Simulation summary

At the evGW0 level, InP shows a calculated band gap of 1.51 eV. As measured, it has a band gap of 1.35 eV (sphalerite, at Γ).
At the HSE06 level, O7Tc2Y2 [Fd-3m] shows a calculated band gap of 2.89 eV.
According to r2SCAN, the (110) surface of TiNb4S4 [I4/m] has a surface energy of 0.92 J/m².
According to r2SCAN, NbTa [P4/nmm] has a formation energy of 0.00 eV per atom.
According to r2SCAN, the (10-11) surface of hexagonal InGaO3 [P63/mmc] has a surface energy of 1.42 J/m².
According to r2SCAN, AsCo2Ga2Ge(0001) [R3m] (treated as non-magnetic) has a surface energy of 0.73 J/m².
According to r2SCAN, MoN3Nd [R-3c] has a volume of 12.4 Å³ per atom.
At the r2SCAN level, GeS4Sc2 [Ima2] shows a net magnetic moment of 0.00 μB per atom.
At the r2SCAN level, Cs3La4O21PbTa5 [P1] shows a bulk modulus of 37 GPa.
At the r2SCAN level, Ge2Hf [P-4m2] shows a calculated band gap of 0.00 eV. Measurements on Ge2Hf (Cmcm) find a band gap of 0 eV (a metal, no gap).
At the HSE06 level, Ge7O20Si3 [Cmmm] shows a calculated least direct gap of 4.60 eV.
According to r2SCAN, MoN2Zr [Pnma] has a density of 8.17 g/cm³, an energy above competing phases of 120 meV/atom, a cohesive energy of 6.39 eV/atom and a states at Fermi level of 0.10 per eV per atom.
According to r²SCAN, Reuss's bound at 300 K, anatase-type O2Zr has a Reuss bulk modulus at 300 K by r2SCAN of 181.1 GPa. Measurements on O2Zr (P21/c) find a bulk modulus of 159 GPa (powder, 298 K, synchrotron X-ray diffraction under hydrostatic pressure).
At the r²SCAN+rVV10 level, As2K3 [P2_1] shows a calculated band gap of 0.00 eV.
At the r²SCAN+rVV10 level, Bi3CsK3LaS8 [R-3m] shows a calculated band gap of 2.10 eV.
At the r2SCAN level, the (010) surface of Lu2Ti3O7S2 [Pbcm] shows an ionization potential of 6.51 eV.